Computed values

Q: What does DFT-PBE give for Ga-II (I-43d) (+1% biaxial strain in the (111) plane, other dimensions held)?
A: The mean density of states in a window of roughly ±0.2 eV centred on E_F is 0.436 states/eV per atom, the strain energy is 1.117 meV/atom and the mean in-plane stress σ_∥ (positive = tensile) is 0.926 GPa.

Task: estimate the PBE+D2 result for Ge3Sn (P63mc) (remark: doubtful: it includes the strain energy of another functional's geometry).
Answer: E_f 0.07 eV/atom

Q: What does DFT-PBEsol give for FeMnTe2 (P-3m1)?
A: The cell volume per atom is 18.7 Å³ per atom.

Task: estimate the DFT-r2SCAN result for D022 Al3Nb (+3.6% uniaxial strain along [001], other dimensions held).
Answer: mean density of states in a window of roughly ±0.2 eV centred on E_F 0.127 states/eV per atom, strain energy 17.42 meV/atom and σ_uniaxial (tensile > 0) 9.612 GPa

Task: estimate the HSE06@PBE result for HfGeO4 (R-3m).
Answer: calculated E_g 6.17 eV

Task: estimate the DFT-PBE result for Ba2Si3 (Imm2) (on the lattice of Ba2Ge3).
Answer: mean density of states in a window of roughly ±0.2 eV centred on E_F 0.673 states/eV per atom

Task: estimate the DFT-PBE result for Zn3Cd2MgO6 (P3m1) (remark: doubtful: it includes the strain energy of another functional's geometry).
Answer: E_f -1.41 eV/atom

Task: estimate the DFT-PBE result for Co2Ge (Pnma).
Answer: magnetization M 0.41 μB/atom

Q: What does PET-OMat-S (machine-learned potential) give for Be3SbBi (Pmm2)?
A: The softest optical mode frequency at q = 0 (negative if unstable) is -81.86 1/cm.

Task: estimate the MACE-MPA-0 (machine-learned potential) result for Ti2SnSrO6 (Amm2).
Answer: softest optical mode frequency at q = 0 (negative if unstable) -59.52 1/cm

Task: estimate the optB88-vdW result for cubic BaZrO3 (Pm-3m) (+1.5% shear strain between [001] and [110]).
Answer: harmonic mean of the directional hole effective masses 1.226 m_0, strain energy 0.940 meV/atom and shear stress τ 1.328 GPa

Q: What does PET-OMat-S (machine-learned potential) give for Mo2W2Ta (C2/m) (+0.8% biaxial strain in the (001) plane)?
A: The strain energy is 2.365 meV/atom and the mean in-plane stress σ_∥ (positive = tensile) is 2.927 GPa.

Q: What does PBE+D3(BJ) give for Ag2TeO3 (Pma2)?
A: The cell volume per atom is 14.8 Å³ per atom.
In experiments on Ag2TeO3 (P21/c), the volume is 15.13 Å³/atom (diffraction).

Task: estimate the DFT-PBE result for Pb2O3 (P21/c) (+2.4% uniaxial strain along [100]).
Answer: cell volume per atom 16.5 Å³ per atom
As measured, unstrained Pb2O3 (P21/c) has a volume of 15.28 Å³/atom (diffraction).

Q: What does PET-MAD-S 1.6 (machine-learned potential) give for alpha-quartz GeO2?
A: The cell volume per atom is 13.7 Å³ per atom.
In the lab, it shows a volume of 13.53 Å³/atom (diffraction).

Q: What does MACE-MPA-0 (machine-learned potential) give for Ti2PtPdSi4 (Pm) (remark: doubtful: it relaxed to a cell whose proportions differ from the given one's by over 8%)?
A: The E_f is -0.50 eV/atom.